DFT results

With HSE06@PBE, we obtain for zinc-blende ZnS (F-43m) (-1% biaxial strain in the (001) plane) a computed band-gap energy of 3.41 eV. In the lab, unstrained ZnS (β, zincblende, F-43m) shows a band gap of 3.84 eV.
With rVV10, we obtain for SnZnSe2 (P-6m2) (remark: without LO-TO splitting) a highest phonon wavenumber at q = 0 (without LO–TO splitting) of 238 1/cm.
With DFT (PBEsol), we obtain for beta-tin-type InSb (I-4m2) (-1% biaxial strain in the (001) plane) a density of states N(E) averaged over approximately E_F ± 0.2 eV of 0.396 states/eV per atom, a ⟨v_F⟩ of 12.12 10⁵ m/s, an E_strained − E_unstrained of 1.972 meV atom⁻¹ and a mean biaxial stress (tension positive) of -1.222 GPa.
Calculations on Mo4S3Se4Te (Cm) (uniaxial strain ∥ [010]: -1.6%) with r²SCAN+rVV10 yield a computed minimum direct energy gap of 1.221 eV.
With DFT (PBEsol), we obtain for In2GaAlS6 (P-6m2) (at a pressure of 1 GPa) a harmonic average of the effective mass of holes over crystal directions of 0.791 mₑ.
With rev-vdW-DF2, we obtain for Ga2Al2SbAs3 (P-4m2) an average electron effective mass of 0.04 mₑ.
With DFT (PBEsol), we obtain for Li2PdIn (F-43m) a crystallographic density D_x of 6.216 g/cm3, an average nearest-neighbor distance of 2.732 Å, a lattice parameter along the a axis of 6.310 Å and a mean Pd-site bond distance (CN = 8) of 2.732 Å.
With PBE+D3(BJ), we obtain for Sn2ZrS6 (P-3m1) an average volume per atom of 22.3 A^3/atom.
With mBJ, we obtain for Mg2ScGa3O8 (R-3m) an average electron effective mass of 0.44 mₑ.
Calculations on a sheet of BiSbSeTe2 (+1% biaxial strain in its plane) with PET-OMAD-S (machine-learned potential) yield a softest optical mode frequency at q = 0 (negative if unstable) of 38.44 1/cm.
With rSCAN, we obtain for CaTiO3 (Imma) (remark: doubtful) a harmonic average of the effective mass of holes over crystal directions of 1.885 mₑ.
Calculations on Si2GeSn (Pm) (+4.5% biaxial strain in (010), no Poisson relaxation) with DFT (PBE) yield an average nearest-neighbor distance of 2.523 Å, a minimum distance from Si to its nearest neighbors of 2.448 Å and a maximum distance from Si to its first-shell neighbors of 2.773 Å.
With PET-OMat-S+D3(BJ) (machine-learned potential), we obtain for HfZrS2Se2 (Pm) (+2.4% uniaxial strain along [010]) an average volume per atom of 23.3 A^3/atom.
With SevenNet-0 (machine-learned potential), we obtain for Cs2Pb2Br3I3 (Pmmm) a compression modulus of 19 GPa.
With DFT (PBEsol), we obtain for BaSnHf2O6 (Pmm2) (+1.6% biaxial strain in (001), no Poisson relaxation) an average electron effective mass of 0.95 mₑ.
With DFT (PBE), we obtain for BiTaSe4 (I41/amd) an average electron effective mass of 2.39 mₑ.
With LAK, we obtain for alpha-AgF2 (Pbca) (uniaxial strain ∥ [100]: -1%) a computed band-gap energy of 0.00 eV. In the lab, unstrained AgF2 (alpha-AgF2, Pbca) shows a band gap of 2.2 eV (ceramic, spectroscopic ellipsometry).
Calculations on SnSi4CGe4 (Cm) (+0.8% (001) biaxial strain) with GFN1-xTB (tight binding) yield a density of states N(E) averaged over approximately E_F ± 0.2 eV of 0.085 states/eV per atom.
With PET-OMat-S (machine-learned potential), we obtain for Gd2SiWO8 (I-4) (remark: without LO-TO splitting) a highest phonon wavenumber at q = 0 (without LO–TO splitting) of 859 1/cm.
Calculations on β-MoSi2 with hybrid DFT (HSE06) yield a computed band-gap energy of 0.57 eV.
Calculations on InGaAs2 (R-3m) (-1.6% (0001) biaxial strain) with DFT (PBE) yield a strain perpendicular to the (0001) plane of 2.181 %.
Calculations on NiS (Fm-3m) with PBE+D2 yield an average volume per atom of 12.9 A^3/atom. Experimentally, NiS (R3m) has a volume of 14.02 Å³/atom (diffraction).
With SevenNet-0+D3(BJ) (machine-learned potential), we obtain for LaBiAl2O6 (R32) a ΔE_f of -2.83 eV per atom.
With PBE0, we obtain for zinc-blende AlP a computed minimum direct energy gap of 4.831 eV. In the lab, AlP (F-43m) shows a smallest direct gap of 3.6 eV (cubic, 4.2 K, at Γ point).